SrNi2(PO4)2 (P-1): theory against experiment

### Volume
| source | value | notes |
|---|---|---|
| expt. | 11.50 Å³/atom | diffraction |
| r2SCAN+U | 11.55 Å³/atom | calculated |